Simulation summary

Formula  Space group  Case  Functional  Result  experimental value
tetragonal GeScGaSe4  I-4m2, No. 119  in the unit cell of GeScSbSe4  TPSS  electronic density of states near the Fermi level (within about 0.2 eV) 0.322 states/eV per atom  -
orthorhombic ordered Mg0.2Zn0.8O  Imm2, No. 44  uniaxially strained by +1.2% along [010]  r²SCAN  CBM effective mass 0.23 mₑ  -
ThVB4  Cmmm  -  PET-MAD-S 1.6 (machine-learned potential)  lowest ω_opt(Γ) (< 0 if imaginary) 127.9 cm⁻¹  -
monoclinic GeBiSbTe4  C2/m, No. 12  +2% equibiaxial strain in (001), other strain components zero  GGA-PBE  E(ε) − E(0) 6.929 meV per atom; mean biaxial stress (tension positive) 1.649 GPa  -
rhombohedral magnesium silicon nitride  R3m, No. 160  +3% equibiaxial strain in (0001), other strain components zero  GGA-PBE  nearest-neighbor distance averaged over all atoms 1.820 Å; smallest first-neighbour distance of silicon 1.656 Å; maximum distance from Si to its first-shell neighbors 1.656 Å  -
hexagonal trirubidium antimonide  -  uniaxially strained by -3% along [1-100]  MACE-MPA-0 (machine-learned potential)  E(ε) − E(0) 1.502 meV per atom; applied uniaxial stress (σ > 0 for tension) -0.333 GPa  -
monoclinic caesium hydrogen sulfate  P2_1/c, No. 14  (100)-plane biaxial strain: -0.5%  PET-OMAD-S (machine-learned potential)  V/N 16 A^3/atom  unstrained CsHSO4 (P21/c): volume 16.34 Å³/atom (diffraction)
tetragonal ZrCo2SrO6  P4/mmm, No. 123  -  GGA-PBEsol  heat of formation -2.0 eV/atom  -